crystal; symmetry; system; method; remark; result; measured
delafossite PtCoO2; -; +3.38% shear deformation between [1-100] and [0001]; r2SCAN meta-GGA; -; "density of states within about 0.2 eV of the Fermi level 0.119 states/eV per atom; energy relative to the unstrained cell 3.138 meV/atom; shear stress 2.913 GPa"; -
Hf3FeRh2; No. 123; -; optB86b-vdW; -; volume 16.4 Å³ per atom; -
spinel ZnGa2O4; Fd-3m; -; HSE06 hybrid DFT; -; theoretical band gap 4.33 eV; -
BaCdO2; P4/mmm; -; r2SCAN meta-GGA; -; bulk modulus 93 GPa; -
AgNi3Cu2; No. 164; keeping the CoNi3Cu2 lattice; DFT (PBEsol); -; theoretical band gap 0.00 eV; -
disilver carbonate (Ag2CO3); No. 11; -1.5% uniaxial deformation along [100]; BEEF-vdW; doubtful; hole mass (harmonic mean over directions) 1.266 m_e; -
FeIr4Mg3; P4/mmm; -; r²SCAN+SOC; -; net magnetic moment 0.47 μB per atom; -
Ag2SnCl6; No. 148; ε_biax = -2% in the (0001) plane; HSE06+D3(BJ); -; theoretical smallest direct gap 3.300 eV; -
high quartz (silicon(IV) oxide); -; -; HSE06 hybrid DFT; -; "lattice constant a 5.064 Å; lattice constant c 5.542 Å; density 2.432 g/cm³; mean distance to the nearest neighbour 1.608 Å; shortest distance from Si to its first shell of neighbours 1.608 Å; longest distance from Si to its first shell of neighbours 1.608 Å"; a = 5.01, c = 5.446 Å (β-quartz), density 2533 kg/m³, or 2.533 g/cm³ (β-quartz, high-temperature phase)
Mg6MnAs2; No. 189; -1.5% uniaxial deformation along [0001]; DFT (PBEsol); -; net magnetic moment 0.40 μB per atom; -
lithium cyanide (LiCN); No. 62; +2.4% shear deformation between [001] and [010]; r²SCAN0; -; theoretical smallest direct gap 8.447 eV; -
ordered AlSe0.5S0.5; No. 187; -; rev-vdW-DF2; -; volume 23.4 Å³ per atom; -
GeHf5N8; No. 216; -; AM05; -; theoretical smallest direct gap 0.749 eV; -
SrAuPb2Ge; No. 107; -; HSE06 hybrid DFT; doubtful: it includes the strain energy of another functional's geometry; formation energy -0.32 eV per atom; -
LaPtPO; P4/nmm; on the lattice of LaPtAsO; TM; -; density of states within about 0.2 eV of the Fermi level 0.323 states/eV per atom; -
ordered Hg0.4Zn0.6S0.2Se0.8; No. 160; -; Stillinger-Weber (force field); -; "shear modulus (Hill average) 25.98 GPa; Young's modulus (Hill average) 68.72 GPa; elastic constant C11 106.3 GPa; elastic constant C12 48.58 GPa; elastic constant C13 42.79 GPa; elastic constant C33 100.2 GPa"; -
Ga7P2Bi2Sb3; R3m; at 8 GPa; optPBE-vdW; -; theoretical band gap 0.00 eV; -
VTaO4; P2/c; -; DFT (PBEsol); -; net magnetic moment 0.33 μB per atom; -
Nb3Ta2Mo2; No. 166; keeping the Nb3Ru2Mo2 lattice; r²SCAN+SOC; -; theoretical band gap 0.00 eV; -
Zr3IrCoNiAl3; No. 189; -; r2SCAN meta-GGA; -; "density of states within about 0.4 eV of the Fermi level 0.480 states/eV per atom; energy relative to the P-6 order 0.372 meV/atom"; -
Ga6N2P3As; No. 156; +1.5% shear deformation between [1-100] and [0001]; MN15; -; theoretical smallest direct gap 1.319 eV; -
YAuOS; No. 67; +2% biaxial (001) strain at constant perpendicular cell length; HSE06 hybrid DFT; -; "theoretical smallest direct gap 1.342 eV; energy relative to the unstrained cell 8.861 meV/atom; mean in-plane stress, positive in tension 4.018 GPa"; -
La3RuAl; Fmmm; -; r2SCAN meta-GGA; -; theoretical band gap 0.00 eV; -
K2TaRuO6; Fm-3m; -; DFT-LDA; "not the ground state; doubtful: it includes the strain energy of another functional's geometry"; formation energy -2.40 eV per atom; -
TiPtPb; No. 216; keeping the HfPtPb lattice; HSE06 hybrid DFT; doubtful: two programs disagree under PBEsol; theoretical smallest direct gap 1.874 eV; -
InSnCrH6; No. 187; -; rVV10; -; "density 4.384 g/cm³; mean distance to the nearest neighbour 1.838 Å; lattice constant a 4.732 Å; lattice constant c 5.696 Å; mean distance from the H site to its first shell of neighbours 1.664 Å"; -
ScBiO4; No. 65; +1% biaxial (010) strain at constant perpendicular cell length; MN12-SX; -; theoretical band gap 1.97 eV; -
C3H8ClNO4; P21/c; at 1 GPa; PBEsol+D3(BJ); -; mean electron effective mass 1.22 electron masses; -
InTaO4; Cmcm; -2.4% biaxial strain in the (001) plane; r2SCAN meta-GGA; -; volume 14.4 Å³ per atom; unstrained InTaO4 (P2/c): volume 11.98 Å³/atom (diffraction)
AuCuPdSn; No. 40; -; PET-OMat-S (machine-learned potential); -; lowest optical phonon at the zone centre (negative if imaginary) 41.20 cm⁻¹; -
Al4SSe5; C2/m; -; PET-OMAD-S (machine-learned potential); -; formation energy -0.77 eV per atom; -
MnPt5Zn4; No. 123; -; r²SCAN+rVV10; -; volume 14.1 Å³ per atom; -